| Crystal | Space group | Case | Theory | Remark | Result | measured |
|---|---|---|---|---|---|---|
| BaMoP2O8 | C2/m | +2% uniaxial strain along [001] | revTPSS | - | largest local spin magnetic moment μ_spin 1.689 Bohr magnetons | unstrained BaMoP2O8 (monoclinic yavapaiite-type, C2/m): ordered moment 1.42 μB (for Mo, 1.5 K, neutron powder diffraction) |
| Cs2PdAgF6 (cesium palladium silver fluoride) | Fm-3m, No. 225 | - | vdW-DF-cx | - | formation energy per atom -2.20 eV atom⁻¹ | - |
| intermetallic BeZn2 | Amm2, No. 38 | - | LDA | - | calculated band gap 0.00 eV | - |
| Sc2AlN3 | P-3m1 | at 3 GPa | PBEsol | - | volume 10.1 Å3/atom | - |
| RuNiGe2 (ruthenium nickel germanide) | Pmn21, No. 31 | -2% biaxial strain in the (010) plane | PET-OMat-S+D3(BJ) (machine-learned potential) | - | energy relative to the unstrained structure 6.140 meV atom⁻¹; half-trace of the in-plane stress tensor (compression negative) -3.418 GPa | - |
| GeScSbSe4 | I-4m2, No. 119 | - | PBEsol | - | volume 24.2 Å3/atom | - |
| SrPbHf2Se6 (strontium lead hafnium selenide) | Amm2, No. 38 | - | HSE06@PBE | - | calculated band gap 1.29 eV | - |
| ordered Ga0.5Al0.5As0.5Sb0.5 | R3m, No. 160 | +1.6% biaxial strain in the (0001) plane | PBE | - | (0001) out-of-plane strain -0.752 % | - |
| Lu2S3 (lutetium sulfide) | R-3c, No. 167 | -1% uniaxial strain along [11-20] | PBEsol | doubtful | electron effective mass 0.84 m0 | - |
| ordered Hf0.5Ti0.5MoN2 | Pmm2, No. 25 | - | SevenNet-0 (machine-learned potential) | - | Voigt–Reuss–Hill shear modulus 91.46 GPa; VRH-averaged elastic modulus E 248.3 GPa; ν_VRH 0.357; isotropic aggregate VP 6.629 km s⁻¹; polycrystalline shear wave velocity 3.123 km s⁻¹; Debye temperature (elastic) 477.9 K | - |
| VWCN | Pmm2, No. 25 | on the lattice of TaWCN | LDA | - | calculated band gap 0.00 eV | - |
| zinc-blende MgSe | - | - | RPBE | - | volume 28.2 Å3/atom | - |
| ordered AlAs0.25Sb0.75 | I-42m, No. 121 | -2.4% biaxial strain in the (001) plane | SCAN | - | electron effective mass 0.32 m0 | - |
| ordered MgS0.5Se0.5 | P-4m2, No. 115 | -0.5% uniaxial strain along [110] | PBE0@PBE | - | calculated band gap 4.48 eV | - |
| InGaNSb | R3m | - | PBEsol+D3(BJ) | - | DOS within ~0.2 eV of EF 0.236 states/eV per atom | - |
| MnZnCl4 | Cmmm | - | PBE | - | volume 22.6 Å3/atom | - |
| Co3Cu | C2/m | - | MACE-MPA-0 (machine-learned potential) | - | bulk modulus B0 184 GPa | - |
| intermetallic Cu4In7Sn | P-43m, No. 215 | - | MACE-MPA-0 (machine-learned potential) | - | formation energy per atom -0.01 eV atom⁻¹ | - |
| CaCd2As2 | P-3m1 | -1.5% biaxial strain in the (0001) plane | WC | without LO-TO splitting | highest optical phonon frequency at Γ 195 cm^-1 | - |
| HfTa3Si4 (hafnium tantalum silicide) | Pm, No. 6 | - | PBEsol | - | ρ_calc 11.23 g/cm3; mean nearest-neighbour (NN) spacing 2.509 Å; cell length a 5.019 Å; length of lattice vector b 3.783 Å; unit cell dimension c 6.492 Å; angle between the a and c axes of the conventional cell 90.54 deg | - |
| CuAu-ordered Ga2AsSb | P-4m2 | on the lattice of Al2AsSb | HSE06 | - | calculated minimum direct band gap 0.381 eV | unstrained GaAs0.5Sb0.5 (alloy, F-43m): band gap 0.81 eV |
| TaTi3Si4 (tantalum titanium silicide) | Pmmm, No. 47 | - | PBE | - | DOS within ~0.2 eV of EF 0.557 states/eV per atom | - |
| intermetallic CrMoRu6 | Pmm2, No. 25 | - | PET-OMat-S (machine-learned potential) | - | formation energy per atom 0.00 eV atom⁻¹ | - |
| Cd5HgSe2Te4 | P3m1 | - | MS2 | doubtful: it includes the strain energy of another functional's geometry | formation energy per atom -0.39 eV atom⁻¹ | - |
| MnGa2O4 | Fd-3m | - | PBEsol | doubtful | directionally averaged hole effective mass (harmonic mean) 3.742 m0 | - |
| ordered ScIn0.5Ga0.5O3 | R3, No. 146 | -1.5% biaxial strain in the (0001) plane | PET-OMat-S (machine-learned potential) | - | volume 11.6 Å3/atom | - |
| C | R-3m, No. 166 | -1.2% biaxial strain in the (0001) plane | LDA | - | calculated band gap 0.00 eV | unstrained C (phase not stated): band gap 5.2 eV |
| fluorite ThO2 | - | +1.8% shear strain between [001] and [110] | r2SCAN | - | lowest zone-centre optic mode frequency (negative when imaginary) 263.4 cm^-1 | - |
| Sn4ZnSe5 (tin zinc selenide) | I4/mmm, No. 139 | at 1 GPa | r2SCAN | - | volume 26.0 Å3/atom | - |
| cuprite (Cu2O) | - | -3% uniaxial strain along [111] | PBEsol | - | lowest zone-centre optic mode frequency (negative when imaginary) 56.67 cm^-1 | - |
| ScCu4In3O8 (scandium copper indium oxide) | C2/m, No. 12 | - | MACE-MPA-0 (machine-learned potential) | - | Voigt–Reuss–Hill shear modulus 33.57 GPa; VRH-averaged elastic modulus E 91.67 GPa; ν_VRH 0.365; isotropic aggregate VP 5.270 km s⁻¹; polycrystalline shear wave velocity 2.429 km s⁻¹; Debye temperature (elastic) 337.4 K | - |
| Zr3NbTi4Si8 (zirconium niobium titanium silicide) | Pmm2, No. 25 | +2.4% biaxial strain in the (010) plane | PBE | - | DOS within ~0.4 eV of EF 0.590 states/eV per atom; energy relative to the unstrained structure 6.635 meV atom⁻¹; half-trace of the in-plane stress tensor (compression negative) 2.304 GPa | - |